DFT results

- Sr$_3$As$_4$ in Fdd2, No. 43, temperature: 300: self-consistent phonons (a learned potential corrected by r²SCAN+rVV10, on DFT's structure as the potential relaxed it when warm) lowest static phonon frequency in the supercell at 300 K (SCPH, r2SCAN-corrected potential) 35 cm⁻¹, static ω of the softest cell-doubling phonon (T = 300 K, SCPH, r²SCAN-corrected ML potential) 35 cm⁻¹, static frequency of the lowest Γ-point optical phonon at 300 K from SCPH with an r2SCAN-corrected potential 58 cm⁻¹, σ^A (300 K, SCPH, r²SCAN+rVV10-corrected ML potential) 0.21, V(300 K) from SCPH with an ML potential corrected to r²SCAN 28.64 Å³ per atom, vibrational contribution to the free energy at 300 K by SCPH with an interatomic potential corrected to the r2SCAN level -42.7 meV per atom [experiment: volume 28.30 Å³/atom (diffraction)]
- RhNaS$_2$ in R$\bar{3}$m, No. 166, temperature: 300: self-consistent phonons (a learned potential corrected by r²SCAN, on DFT's structure as the potential relaxed it when warm) lowest static phonon frequency in the supercell at 300 K (SCPH, r2SCAN-corrected potential) 47 cm⁻¹, static ω of the softest cell-doubling phonon (T = 300 K, SCPH, r²SCAN-corrected ML potential) 47 cm⁻¹, static frequency of the lowest Γ-point optical phonon at 300 K from SCPH with an r2SCAN-corrected potential 130 cm⁻¹, lowest optical ω$_{static}$(Γ), if polar (SCPH, 300 K, r2SCAN-corrected MLP) 130 cm⁻¹, vibrational anharmonicity σ at 300 K calculated by SCPH with an r2SCAN-corrected machine-learning force field 0.2, V(300 K) from SCPH with an ML potential corrected to r²SCAN 17.89 Å³ per atom
- Ag$_7$CuMg$_8$Sb$_8$ in C2, No. 5, temperature: 300: self-consistent phonons (a learned potential corrected by r²SCAN+rVV10, on DFT's structure as the potential relaxed it when warm) lowest static phonon frequency in the supercell at 300 K (SCPH, r2SCAN-corrected potential) 22 cm⁻¹, static ω of the softest cell-doubling phonon (T = 300 K, SCPH, r²SCAN-corrected ML potential) 22 cm⁻¹, static frequency of the lowest Γ-point optical phonon at 300 K from SCPH with an r2SCAN-corrected potential 22 cm⁻¹, lowest optical ω$_{static}$(Γ), if polar (SCPH, 300 K, r2SCAN-corrected MLP) 22 cm⁻¹, anharmonicity score σ^A with quantum zero-point fluctuations at 300 K from SCPH using an r2SCAN-corrected machine-learned potential 0.31, V(300 K) from SCPH with an ML potential corrected to r²SCAN 22.13 Å³ per atom